crystal & space group & functional & remark & calculated electronic band gap [eV] & measured \\
\hline
Mo3Al2Si4 & C2 & DFT (r2SCAN) & - & 0.00 & - \\
KAuSe & Cmcm & hybrid DFT (HSE06) & - & 2.76 & - \\
La3BiO4Br4 & Pmm2 & hybrid DFT (HSE06) & - & 4.51 & - \\
PbSb2O6-type CaSb2O6 & P-31m & DD-r2SCANH with spin-orbit coupling & - & 6.39 & band gap = 5.0 eV (powder, optical) \\
Nd3TaO7 & C2221 & DFT-PBEsol & 4f levels left out & 3.56 & - \\
Ga4P4Se3S13 & P1 & DD-RSH-CAM with spin-orbit coupling & - & 3.56 & - \\
Ra2LaNbO6 & C2/m & GW (G0W0@r2SCAN) & - & 4.75 & - \\
NaLiZnTe2 & I-4m2 & hybrid DFT (HSE06) & - & 2.04 & - \\
AgAlO2 & Pna21 & hybrid DFT (HSE06) & - & 2.39 & band gap = 2.83 eV \\
TlBiTe2 & I4_1/amd & hybrid DFT (HSE06) & - & 0.00 & - \\
CdAlCl4 & P-1 & hybrid DFT (HSE06) & - & 3.85 & - \\
BeWO4 & I4_1/amd & hybrid DFT (HSE06) & - & 3.61 & - \\
LiZnGa & P-6m2 & DFT (r2SCAN) & - & 0.00 & - \\
Ba6CdSn3Nb2O18 & P-3m1 & hybrid DFT (HSE06) & - & 3.91 & - \\
Li3Sc(BO3)2 & P2_1/c & GW (G0W0@r2SCAN) & - & 8.41 & - \\
Cu2GaAlTe4 & I-42m & hybrid DFT (HSE06) & - & 1.05 & Cu2GaAlTe4 (alloy, I-42d): band gap = 1.42 eV (nanostructure) \\